Calculated properties

| Formula | Symmetry | Case | Method | Remark | Volume per atom [Å³ per atom] | experiment |
|---|---|---|---|---|---|---|
| monoclinic Sn2WS6 | #12 | [010] axis strained uniaxially by +2% | r2SCAN+rVV10 | - | 22.6 | - |
| Pd3Zn2In | P4/mmm | -1.2% uniaxial strain along [100] | PET-MAD-S 1.6 (machine-learned potential) | - | 15.1 | - |
| hexagonal ZnCdSSe | #186 | - | DFT (PBEsol) | - | 23.4 | - |
| hexagonal Lu2CN2O2 | #194 | - | SCAN | - | 13.0 | - |
| UPtPb | P-62m | - | DFT (PBEsol) | - | 22.3 | - |
| In4SeS | R-3m | - | MACE-MPA-0 (machine-learned potential) | - | 28.1 | - |
| orthorhombic Al6Co5 | #71 | - | DFT (PBEsol) | - | 12.1 | - |
| orthorhombic Ga3PdPt2LaCa2 | #38 | 6 GPa | hybrid DFT (HSE06) | - | 19.4 | - |
| La2NiCdO6 | R-3 | R-3 order with 57% unlike pairs | DFT (PBEsol) | - | 12.4 | - |
| ScCoGeC | Pmc21 | - | DFT (PBEsol) | - | 13.9 | - |
| Sr2Cu2MgO2Se2 | I4/mmm | - | PET-OMat-S (machine-learned potential) | - | 17.1 | - |
| rhombohedral BiAgTe2 | #166 | relaxed from P-3m1 | DFT (r2SCAN) | - | 29.6 | BiAgTe2 (P-3m1): volume = 29.89 Å³/atom (diffraction) |
| monoclinic ZrHf2O | #9 | - | MACE-MPA-0 (machine-learned potential) | - | 17.5 | - |
| Cu2NiSn | P4/mmm | -3% uniaxial strain along [110] | DFT (r2SCAN) | - | 13.3 | unstrained Cu2NiSn (Fm-3m): volume = 13.26 Å³/atom (diffraction) |
| monoclinic Zr4Ti4CN | #12 | - | DFT (PBEsol) | - | 16.2 | - |
| PdIn2F5 | P4/mmm | - | DFT (PBEsol) | - | 18.4 | - |
| cubic SrO | #221 | 5 GPa | DFT (PBEsol) | - | 14.0 | SrO (Fm-3m) at ambient pressure: volume = 17.01 Å³/atom (diffraction) |
| cubic BiSnCaBaO6 | #216 | 6 GPa | DFT-LDA | - | 13.8 | - |
| β-acetonitrile (C2H3N) | #36 | 2 GPa | rVV10 | - | 8.4 | C2H3N (Cmc21) at ambient pressure: volume = 10.74 Å³/atom (206 K, diffraction) |
| Zn2InSb2 | I4/mmm | - | r2SCAN+SOC | - | 25.4 | - |
| triclinic C14H12CoN2O10 | #2 | 4 GPa | rVV10 | doubtful: it relaxed to a cell whose proportions differ from the given one's by over 8% | 8.0 | C14H12CoN2O10 (P-1) at ambient pressure: volume = 9.77 Å³/atom (293 K, diffraction) |
| tetragonal Ru2ReSb | #139 | - | HISS | - | 15.1 | - |
| hexagonal SrBa2I6 | #189 | [11-20] axis strained uniaxially by -0.8% | DFT (PBEsol) | - | 38.4 | - |
| tetragonal Cu2LiSbS4 | #121 | - | DFT (r2SCAN) | - | 20.1 | - |